Compound & Symmetry & Case & experiment & Method & Remark & Volume [Å³ per atom] \\
\hline
Sr2MnO3 & Immm & - & - & DFT (r2SCAN) & - & 14.7 \\
Pd₁₀CdIn & No. 12 & - & - & DFT-PBEsol & doubtful: it relaxed to a cell whose proportions differ from the given one's by over 8% & 15.2 \\
ReB3 & R-3m & - & - & DFT-PBEsol & - & 9.0 \\
Hf₂SnSb₃ & No. 115 & +2.25% biaxial strain in the (100) plane & - & N12 & - & 23.1 \\
KGaSn & No. 194 & - & - & DFT-PBEsol & - & 32.4 \\
SiO2 & P1 & - & volume 14.74 Å³/atom (diffraction) & MACE-MPA-0 (machine-learned potential) & - & 17.5 \\
YWN₃ & No. 161 & at 5 GPa & - & DFT (r2SCAN) & - & 11.9 \\
FrICl₂ & No. 166 & - & - & PET-MAD-S 1.6 (machine-learned potential) & - & 35.3 \\
K₂SF₄Cl₂ & No. 87 & - & - & hybrid DFT (HSE06) & - & 22.1 \\
Hf₄PdGa & No. 97 & - & - & revTPSS & - & 19.0 \\
KRbMg3GeP4 & P2 & -1.2% uniaxial strain along [001] & - & DFT (LDA) & - & 23.7 \\
SrAg₅ & No. 216 & at 2 GPa & SrAg5 (P6/mmm) at ambient pressure: volume 21.29 Å³/atom (diffraction) & DFT-PBEsol & - & 19.6 \\
AuAgSe₄ & No. 13 & - & - & DFT-PBEsol & - & 22.2 \\
Au₂TiAl & No. 123 & - & - & MS1 & - & 16.2 \\
Sr₂Ag₂AsPO₈ & No. 38 & - & - & DFT (r2SCAN) & - & 14.6 \\
Ba₁₀CaLa & No. 139 & - & - & DFT-PBEsol & - & 53.6 \\
downeyite (selenium dioxide) & - & - & volume 14.65 Å³/atom (173 K, diffraction) & CHGNet 0.3.0+D3(BJ) (machine-learned potential) & - & 14.6 \\
KNaCu₂Se₂ & No. 164 & - & - & PET-OMAD-S+D3(BJ) (machine-learned potential) & - & 19.9 \\
Cd7HgSe8 & P3m1 & - & - & Stillinger-Weber (force field) & - & 27.7 \\
SrPdH6 & R-3m & - & - & WC & - & 9.8 \\
SrSnSe₂ & No. 166 & - & - & DFT (LDA) & - & 28.0 \\
CaZnAs & No. 12 & - & - & hybrid DFT (HSE06) & - & 23.0 \\
CoCu5 & C2/m & - & - & DFT (r2SCAN) & - & 11.5 \\
wurtsalt ZnZrN₂ & - & - & - & WC & - & 12.0 \\